| crystal | space group | case | experimental value | theory | mean atomic volume [Å3/atom] |
|---|---|---|---|---|---|
| TiSiC2 | P3m1 | -2% biaxial strain in the (0001) plane | - | PET-OMat-S (machine-learned potential) | 12 |
| SrSn2 | P6/mmm | - | - | PBEsol | 32 |
| MgTe | F-43m | at 3 GPa | MgTe (P63mc) at ambient pressure: volume = 33.00 Å³/atom (diffraction) | LDA | 31 |
| Co5Ge2Si3 | P4/mmm | at 4 GPa | - | PET-OMat-S (machine-learned potential) | 11 |
| Sc2InN3 | P-3m1 | +3% biaxial strain in the (0001) plane | - | LDA | 12 |
| LaZr3Si4 | Pm | -1.5% biaxial strain in the (001) plane | - | PBE | 19 |
| TiSn2Se6 | R-3 | -1% biaxial strain in the (0001) plane | - | LDA | 23 |
| VNBr | Cmmm | - | - | PET-OMat-S (machine-learned potential) | 15 |
| Ba2Ta2O7 | Fd-3m | - | - | revTPSS | 15 |
| lead(II) titanate (PbTiO3) | P4mm | +1.2% biaxial strain in the (100) plane | unstrained PbTiO3 (P4mm): volume = 12.66 Å³/atom (90 K, diffraction) | LDA | 12 |
| La2PtIn5Ga5 | I-4m2 | - | - | PBE | 24 |
| GaSc3O6 | R3 | - | - | r2SCAN | 11 |
| Rb2Ca2AsSb | P4mm | +1% biaxial strain in the (001) plane | - | MACE-MPA-0 (machine-learned potential) | 38 |
| wurtzite gallium mononitride | - | +1.2% biaxial strain in the (11-20) plane | unstrained GaN (P63mc): volume = 11.52 Å³/atom (diffraction) | GFN1-xTB (tight binding) | 13 |
| CaLaBi2O6 | Fm-3m | - | - | PBE | 17 |
| Hf2Ti3N5 | R-3m | -1% biaxial strain in the (0001) plane | - | PBE | 10 |